[HISS] Ca₂SnTe₃ [C2/m]: calculated largest energy gap near the Fermi level = 1.684 eV, calculated gap between the highest occupied and lowest unoccupied levels = 1.684 eV
[HSE06] (100)-oriented Rh₄Ni₅ surface [I4/mmm], 15.5 Å film: electron work function = 4.2 eV
[PBEsol] (101̄0)-oriented Ca₃ZnAl₃Sn₂ surface [P6̄2m], 6.3 Å film: surface formation energy = 0.9 J/m2
[TPSS] CoPd3Zr2Si4 [C222] (remark: doubtful: it includes the strain energy of another functional's geometry): ΔHf = -0.8 eV/atom
[HSE06] FeIr6Pt [P4/mmm], Co substituting for Ir (next to 2 Fe, 8 Ir and 2 Pt), 1 in 24: energy of substitution = -0.4 eV
[PBEsol] (001)-oriented Nb₄InTe₄Se₄ surface [F4̄3m], 16.5 Å film: average DOS within approximately ±0.2 eV of the Fermi level = 0.505 states/eV per atom
[rMS-RPBEl] chromium selenide bromide [P3m1]: harmonic mean of the directional hole effective masses = 1.003 m₀, highest spin moment of any atom = 3.167 Bohr magnetons
[r2SCAN] copper(I) tetracyanoborate [P4̄3m], Cl-for-N substitution, 1 in 16 (remark: doubtful: it includes the strain energy of another functional's geometry): energy of substitution = 2.6 eV
[LDA] (001)-oriented AgAl surface [Fd3̄m], 6.0 Å film: surface formation energy = 1.3 J/m2
[r²SCAN0] Rb₂NiAs₂ [Cmcm], neutral vacancy on the Rb sublattice (16-fold site), 30-atom cell: calculated gap between the highest occupied and lowest unoccupied levels = 2.115 eV, cell spin magnetic moment = 1 Bohr magnetons, highest spin moment of any atom = 0.727 Bohr magnetons
[HSE06] Ni₃Se₄O₁₀Cl₂ [C2/m] (remark: not the ground state): lattice parameter along the a axis = 7.351 Å, unit-cell parameter b = 13.87 Å, lattice parameter c = 5.801 Å, β angle of the conventional unit cell = 107.6 deg [measured: a = 7.17, b = 13.7, c = 5.63 Å (powder, rotation electron diffraction, on the paper's own axes)]
[CHGNet 0.3.0 (machine-learned potential)] CsScMnBr6 [P312]: atomic volume = 39 Å³/atom
[HSE06] Pb3Sn2S2Te3 [Cm], (010) surface, 6.5 Å film: valence band maximum below the vacuum level = 4.6 eV
[r2SCAN] MgScRhIn3 [Pmma], Hf substituting for Sc, 1 in 4: average DOS within approximately ±0.4 eV of the Fermi level = 0.310 states/eV per atom
[r2SCAN] MnZn₂O₃ [Cc], neutral vacancy on the Mn sublattice, 36-atom cell: cell spin magnetic moment = 3 Bohr magnetons, highest spin moment of any atom = 4.105 Bohr magnetons
[r2SCAN] (101)-oriented Ti₅RhSb₂ surface [I4/mcm], 9.2 Å film: average DOS within approximately ±0.2 eV of the Fermi level = 1.110 states/eV per atom
[PET-OMat-S (machine-learned potential)] (010)-oriented TiWO₅ surface [Cm], 9.4 Å film: surface formation energy = 0.7 J/m2
[r²SCAN+rVV10] (110)-oriented cadmium orthostannate surface [Pbam], 9.7 Å film: calculated E_gap = 0.2 eV
[PBEsol] (110)-oriented L21 ScAu₂Al surface, 4.6 Å film (remark: doubtful): average DOS within approximately ±0.2 eV of the Fermi level = 0.520 states/eV per atom
[rVV10] ZrSnPtS6 [P3m1], In substituting for Zr, 1 in 4: energy of substitution = 4.4 eV
[PBEsol+DMFT] (010)-oriented HfNb₃C₂N₂ surface [Cm], 4.6 Å film: long-time d-shell moment in the paramagnet (maximum over sites) = 0.156 Bohr magnetons, largest instantaneous d-electron local moment = 1.664 Bohr magnetons, m*/m_band = 1.079
[rVV10] GeBiTe₃ [P3̄1m], 2D sheet, 3 layers: calculated E_gap = 0.3 eV
[LDA] InScO₃ [R3m], neutral vacancy on the O sublattice (site 1 of 3), 35-atom cell, from the pure elements (remark: doubtful: it includes the strain energy of another functional's geometry): formation energy = 6.8 eV
[PBEsol] Sr₂Ag₆Sn, thin (101̄0)-oriented layer, about 10 Å thick (on the ordered crystal's own axes): lattice parameter along the a axis = 5.954 Å, unit-cell parameter b = 6.506 Å, average nearest-neighbor distance ⟨dNN⟩ = 2.863 Å, geometric thickness (center to center of the outermost atoms) = 8.717 Å